| Formula | Symmetry | Functional | Average volume per atom [Å^3/atom] | measured |
|---|---|---|---|---|
| As1 B2 P1 | No. 122 | r²SCAN | 13 | - |
| As2 K1 Pa1 | No. 166 | r2SCAN+rVV10 | 29 | - |
| Al3 Cu1 La4 O12 | No. 15 | r²SCAN | 11 | - |
| Ni5 Pd4 Zr3 | No. 38 | r²SCAN | 14 | - |
| TlCa15YSi7O32 | Pm | PBE0 | 14 | - |
| Cu1 Ga1 | No. 187 | GGA-PBEsol | 13 | - |
| Ge1 O8 P2 Sr1 | No. 12 | r2SCANh | 12 | Ge1 O8 P2 Sr1 (C2/c): volume = 12.17 Å³/atom (293 K, diffraction) |
| Cs2 Ge4 K2 O15 Ta2 | No. 5 | r²SCAN | 17 | - |
| Ag14 Eu2 Pd3 | No. 166 | r²SCAN | 19 | - |
| Al16 Hf7 O40 Si1 | No. 25 | r2SCAN0 | 11 | - |
| (NH4)6Tl3Mg8RuF27 | P1 | HSE | 9 | - |
| C1 Mo2 O1 S1 | No. 63 | r²SCAN | 14 | - |
| tetragonal CaTiO3 | No. 140 | r2SCANh | 11 | volume = 11.76 Å³/atom (298 K, diffraction) |
| BSe | P-3m1 | vdW-DF-cx | 16 | - |
| Cs1 N8 Sc3 Zr4 | No. 156 | r2SCAN+rVV10 | 13 | - |
| As1 Hf2 O24 Ti9 | No. 3 | r²SCAN | 11 | - |